Computed values

compound & space group & case & functional & remark & highest zone-center phonon frequency [cm⁻¹] & measured \\
\hline
ZnN$_{6}$ & P2$_{1}$/c, #14 & - & PET-MAD-S 1.6+D3(BJ) (machine-learned potential) & without LO-TO splitting & 2255 & - \\
CsRb2KH4 & P4/mmm & -3% biaxial strain in the (001) plane & HSE06 & without LO-TO splitting & 701 & - \\
Cr$_{2}$InGaO$_{6}$ & Pm, #6 & - & r2SCAN & doubtful: the cells may differ in a second way, such as a distortion that only some of them made, so their differences needn't come from the stated change; without LO-TO splitting & 746 & - \\
VTiSi & I4/mmm & - & HSE06 & without LO-TO splitting & 435 & - \\
Ba$_{2}$CaO$_{3}$ & C2/c, #15 & applied [001]–[010] shear of +2.4% & r2SCAN & without LO-TO splitting & 565 & - \\
CuAu-type CuInS$_{2}$ & - & - & r2SCAN & without LO-TO splitting & 306 & CuInS2 (I-42d): highest zone-centre phonon 328 cm⁻¹ (infrared spectroscopy) \\
GeSi$_{7}$ & P$\bar{4}$m2, #115 & (001) in-plane biaxial strain of +1.5% & r2SCAN & without LO-TO splitting & 500 & - \\
Ca$_{4}$SOF$_{4}$ & C2/m, #12 & - & SevenNet-0 (machine-learned potential) & without LO-TO splitting & 346 & - \\